First-principles data

## Ba4Nb3O10 in I4/mmm, No. 139
r²SCAN results
net magnetic moment μ: 0.0 Bohr magnetons per atom

## Pb2SeI2 in R-3m
r2SCAN+rVV10 results
computed band gap: 1.6 eV

## fluorite CaF2
DD-RSH-CAM results
computed band gap: 13.4 eV
observed: band gap 12.0 eV

## TiMo2B2 in P4/mbm, No. 127
r²SCAN results
E_f: -0.7 eV/atom

## AgSbP2Te6 in R-3, No. 148
r²SCAN results
ion-clamped dielectric constant (r²SCAN): 16.71

## NaGeSb in P63mc, No. 186, (10-14) face
r²SCAN results
remark: may be polar
E_surf: 0.5 J/m²

## Gd3MgO in Pm-3m, No. 221, (110) face
r2SCAN+rVV10 results
work function Φ: 3.1 eV

## Hf2Be2In in P4/mbm, No. 127, (111) face
r²SCAN results
work function Φ: 4.2 eV